| crystal | space group | system | measured | theory | remark | result |
|---|---|---|---|---|---|---|
| tetragonal FeGe₂ (iron germanide) | P4₂/mnm | neutral C interstitial, simulation box of 24 atoms | - | DFT (PBEsol) | doubtful: the moment doesn't fit the electron count, so bands are partly filled on this k-mesh | 589 nm reflectivity 45.06 %; RI at 589 nm 4.527; imaginary refractive index (589 nm) 1.553; RI at 193 nm 1.181; imaginary refractive index (193 nm) 2.533 |
| tetragonal CrRu₅Al₄ intermetallic | P4/mmm | (101) facet, slab thickness = 11.6 Å | - | AM05 | - | density of states within about 0.2 eV of the Fermi energy 0.823 states/eV per atom; spin polarization near the Fermi level 22.89 %; largest atomic spin magnetic moment 1.634 μB |
| tetragonal InGaAl₂N₄ (indium gallium aluminum nitride) | I4̄2m | Sn on the Al site, substitution level 1/8 | - | DFT (r2SCAN) | - | substitution energy 4.8 eV |
| HfGe | Fm-3m | - | - | r2SCAN+SOC | - | density of states within about 0.4 eV of the Fermi energy 0.207 states/eV per atom |
| KRhSe2 | P-3m1 | (10-10) surface, 6.6 Å film | - | HISS+SOC | doubtful: it includes the strain energy of another functional's geometry | surface energy γ 0.6 J/m^2 |
| monoclinic NaSbSeS | P2/m | - | - | DFT (PBEsol) | - | conduction-band effective mass 0.20 m₀ |
| Y6Ge2SnSe3 | P-1 | - | - | vdW-DF3-opt1 | - | density of states within about 0.4 eV of the Fermi energy 0.283 states/eV per atom |
| TaAu4 | I4/mmm | (110) surface, 6.2 Å film | - | DFT (r2SCAN) | - | work function φ 4.8 eV |
| LiO | P-6m2 | neutral Li vacancy (site 2 of 2), 48-atom cell | undoped LiO (P63/mmc): optical gap 3.0 eV (powder, 295 K, UV/Vis diffuse reflectance) | hybrid DFT (HSE06) | doubtful: a missing or small moment may come from starting with too little spin, or none | computed largest gap near EF 3.998 eV; computed HOMO-LUMO gap 0.000 eV |
| TlOCl | - | I on the Cl site in a sheet, substitution level 1/8 | - | DFT (r2SCAN) | doubtful | conduction band minimum below the vacuum level 6.0 eV |
| orthorhombic TiNi₃Si₄ (titanium nickel silicide) | Pmc2₁ | Sb on the Si site (site 3 of 4), x_Sb = 12.5% | - | DFT (PBEsol) | - | density of states within about 0.4 eV of the Fermi energy 0.434 states/eV per atom |
| orthorhombic CaIrIn₄ intermetallic | Pmma | (001) facet, slab thickness = 14.9 Å | - | DFT (r2SCAN) | - | work function φ 3.5 eV |
| monoclinic Au₈Al intermetallic | C2/m | (100) facet, slab thickness = 17.6 Å | - | DFT (PBEsol) | - | density of states within about 0.2 eV of the Fermi energy 0.309 states/eV per atom |
| tetragonal LaCo₂P₂ (lanthanum cobalt phosphide) | P4/nmm | (100) facet, slab thickness = 4.0 Å | - | hybrid DFT (HSE06) | - | density of states within about 0.2 eV of the Fermi energy 0.245 states/eV per atom; spin polarization near the Fermi level -17.04 %; largest atomic spin magnetic moment 1.919 μB |
| ilmenite-type ZnSnO₃(112̄0) slab | - | slab thickness = 8.0 Å | - | DFT (LDA) | doubtful: it includes the strain energy of another functional's geometry | surface energy γ 1.4 J/m^2 |
| TiNi4Al5 | P4/mmm | Ag substituting for Ni (site 2 of 2), 1 in 16 | - | rMS-RPBEl | doubtful: it includes the strain energy of another functional's geometry | substitution energy 1.6 eV |
| Co2FeSi | Fm-3m | Sn substituting for Si, 1 in 8 | - | PBEsol+DMFT | - | maximum PM-phase persistent d-shell moment 2.526 μB; max. d-shell μ_inst 2.727 μB |
| orthorhombic RuBi₂ intermetallic | Pnnm | - | - | hybrid DFT (HSE06) | doubtful | computed bandgap 0.3 eV |
| HfSnGe2O8 | Cmmm | (100) surface, 9.7 Å film | - | DFT (LDA) | - | valence band maximum below the vacuum level 8.1 eV |
| Sc3Te2S2 | P-1 | Se substituting for S, 1 in 10 | - | hybrid DFT (HSE06) | doubtful: it includes the strain energy of another functional's geometry | substitution energy 0.4 eV |
| tetragonal Sr₄AuGa intermetallic | P4/mmm | (110) facet, slab thickness = 5.4 Å | - | WC | doubtful: it includes the strain energy of another functional's geometry | surface energy γ 0.6 J/m^2 |
| tetragonal AgInGeSe₄ | I4̄ | neutral In-site vacancy, pure-element reservoirs, 35-atom supercell | - | r2SCAN+D3(BJ)-ATM | - | formation energy 3.8 eV |
| monoclinic Sr₂CaIn₂As₄ (strontium calcium indium arsenide) | C2/m | (110) facet, slab thickness = 8.1 Å | - | hybrid DFT (HSE06) | - | computed minimum direct energy gap 0.618 eV |
| monoclinic ordered SnS₁.₅Se₀.₅ | Cm | 2D form, 2-layer | - | DFT (LDA) | doubtful | valence band maximum below the vacuum level 6.6 eV |